First-principles data

Within vdW-DF3-opt2, chalcopyrite zinc silicon diphosphide [No. 122] is found to have a polycrystalline shear modulus G of 54.4 GPa, a Young's modulus of a randomly oriented polycrystal of 135 GPa, an effective isotropic Poisson ratio of 0.244, a C11 of 139 GPa, a C12 of 60.5 GPa and a C13 of 64.9 GPa.
In experiments on CrP4 (C2/c), a = 5.191, b = 10.76, c = 5.771 Å (on the paper's own axes). chromium tetraphosphide [No. 15] was studied in revPBE, where its lattice parameter a equals 5.221 angstrom, its lattice parameter b equals 10.804 angstrom, its c lattice constant equals 5.760 angstrom and its β equals 110.51 deg.
In the lab, CdO (Fm-3m) shows a zone-centre TO phonon of 270 cm⁻¹ (cubic). cadmium monoxide [No. 225] was studied in r²SCAN+D4, where its ωTO(Γ) equals 270 cm^-1.
As measured, Al2O3 (R-3c) has a C33 of 498 GPa (trigonal, single crystal, 298 K, adiabatic), a C44 of 147 GPa (sapphire, single crystal) and a C66 of 170.5 GPa (corundum, single crystal). Within r²SCAN0, α-aluminum(III) oxide is found to have a C33 of 535 GPa, a C44 of 161 GPa and a C66 of 179 GPa.
In the lab, Li2B4O7 (I41cd) shows a volume of 8.89 Å³/atom (diffraction). Within PBE, LB4 [No. 110] is found to have a cell volume per atom of 9.6 Å^3/atom.
tolbachite (copper dichloride) was studied in BEEF-vdW, where its calculated minimum direct energy gap equals 0.71 eV.
In the lab, PrPt2 (Fd-3m) shows a = 7.709 Å. Within r2SCAN, C15 PrPt2 is found to have a lattice parameter a of 7.790 angstrom.
Experimentally, CuGaTe2 (I-42d) has a = 6 Å (chalcopyrite, 300 K). chalcopyrite copper gallium ditelluride [No. 122] was studied in rVV10, where its lattice parameter a equals 6.132 angstrom and its c lattice constant equals 12.254 angstrom.
vanadium aluminium carbide MAX phase [No. 194] was studied in r²SCAN+D4, where its C33 equals 354 GPa, its C44 equals 162 GPa and its C66 equals 134 GPa.
Within LDA, K2NiF4-type SRO214 is found to have a magnetic moment of 0.00 μ_B/atom.
Measurements on SrO (Fm-3m) find a volume of 17.01 Å³/atom (diffraction). rock-salt SrO [Fm-3m] was studied in HSE06, where its cell volume per atom equals 17.1 Å^3/atom.
In experiments on TlPbI3 (Cmcm), the band gap is 2.17 eV (single crystal, UV-vis-IR absorption spectroscopy). thallium lead triiodide [No. 63] (geometry: r2SCAN-rVV10) was studied in QSGW with the vertex, where its calculated Eg equals 3.61 eV.
In experiments on GaSb (F-43m), the C44 is 43.16 GPa (298 K, ultrasonic wave velocities). Within r²SCAN+rVV10, zinc-blende GaSb [F-43m] is found to have a C33 of 88.6 GPa, a C44 of 44.2 GPa and a C66 of 44.2 GPa.
B2CeCo3 [No. 191] was studied in HSE06, where its magnetic moment equals 0.01 μ_B/atom.
As measured, GeO2 (P42/mnm) has a bulk modulus of 250 GPa (rutile type). rutile germanium(IV) oxide was studied in r²SCAN+rVV10, where its compression modulus equals 259 GPa.
Experiment gives TeO2 (P41212) a smallest direct gap of 3.79 eV (alpha-TeO2 (paratellurite), powder, diffuse reflectance spectroscopy). paratellurite (tellurium(IV) oxide) (at the r²SCAN equilibrium geometry) was studied in evGW0, where its calculated minimum direct energy gap equals 4.81 eV.